RbKNaSb [P-6m2] by r2SCAN -> average volume per atom 39.7 Å³ per atom
WRu2Pt [Amm2], -2% biaxial strain in the (001) plane by mBEEF -> average volume per atom 13.8 Å³ per atom
ordered Ba0.5Sr0.5Sc2O4 [P-31m] by rigid-ion Morse (force field) -> average volume per atom 17.4 Å³ per atom
C15 TiCr2, +2.4% uniaxial strain along [111] by PET-OMAD-S (machine-learned potential) -> average volume per atom 13.1 Å³ per atom [experiment: unstrained TiCr2 (P63/mmc): volume = 14.05 Å³/atom (diffraction)]
Ta3Cr5 [P4/mmm] by r2SCAN -> average volume per atom 13.8 Å³ per atom
C30H12O4 [P-1], at 4 GPa by r2SCAN+D3(BJ) -> average volume per atom 8.1 Å³ per atom [experiment: C30H12O4 (P-1) at ambient pressure: volume = 9.88 Å³/atom (298 K, diffraction)]
aluminum nitride (AlN) [Fm-3m], -1.5% uniaxial strain along [001] by HSE06 -> average volume per atom 8.1 Å³ per atom [experiment: unstrained AlN (P63mc): volume = 10.43 Å³/atom (diffraction)]
InSbSe4 [P-1] by SevenNet-l3i5 (machine-learned potential) -> average volume per atom 27.7 Å³ per atom
Ti2InN [R3m], -4.5% biaxial strain in the (11-20) plane by r2SCAN -> average volume per atom 13.6 Å³ per atom
Ti12Cu3Ni [I4/mmm], +2% uniaxial strain along [110] by r2SCAN -> average volume per atom 15.6 Å³ per atom
ReAu3Cu [C2/c] by r2SCAN (remark: doubtful) -> average volume per atom 16.1 Å³ per atom
Fe2Ni3Ge [P-3m1], at 4.5 GPa by CHGNet 0.3.0 (machine-learned potential) -> average volume per atom 11.3 Å³ per atom